SevenNet-l3i5 (machine-learned potential) gives LuYCe₂O₆ [P3m1] a volume of 14 Å³ per atom.
r2SCAN gives C40 tungsten disilicide a volume of 13 Å³ per atom. Experimentally, WSi2 (I4/mmm) has a volume of 13.48 Å³/atom (diffraction).
r2SCAN gives Ga2NP [P3m1] a volume of 16 Å³ per atom.
MACE-MPA-0 (machine-learned potential) gives Ge3Si3N8 [R3] (+1.2% biaxial strain in the (10-10) plane) a volume of 11 Å³ per atom.
PBEsol predicts that NiAs-type titanium arsenide has a volume of 17 Å³ per atom.
LDA gives ZnCd₃S₄ [P3m1] (+1.2% biaxial strain in the (0001) plane) a volume of 23 Å³ per atom.
GFN1-xTB (tight binding) gives bismuth monotelluride [P6₃/mmc] (started as NiAs type) a volume of 29 Å³ per atom. As measured, BiTe (P-3m1) has a volume of 33.89 Å³/atom (diffraction).
r2SCAN gives NiRuSi₄ [R3̄m] (at 3 GPa) a volume of 14 Å³ per atom.
rVV10 gives CuH₄CoO₄ [P1̄] (-1.6% uniaxial strain along [100]) a volume of 8 Å³ per atom.
SevenNet-0 (machine-learned potential) gives In2GaAlO6 [R3] a volume of 11 Å³ per atom.
LDA predicts that α-cristobalite silica [P4₁2₁2] has a volume of 12 Å³ per atom. Experimentally, it has a volume of 14.36 Å³/atom (301 K, diffraction).
PBEsol gives L12 AuAg₃ [Pm3̄m] a volume of 17 Å³ per atom.
PET-OMAD-S+D3(BJ) (machine-learned potential) gives SnMo₃S₅Se₃ [P3m1] a volume of 18 Å³ per atom.
r2SCAN gives Cr3Si-type trimolybdenum silicide a volume of 15 Å³ per atom. Experimentally, it has a volume of 14.61 Å³/atom (diffraction).
Stillinger-Weber (force field) predicts that Zn2SSe [P-4m2] has a volume of 21 Å³ per atom.
PBE predicts that LuAl3O6 [R-3] has a volume of 10 Å³ per atom.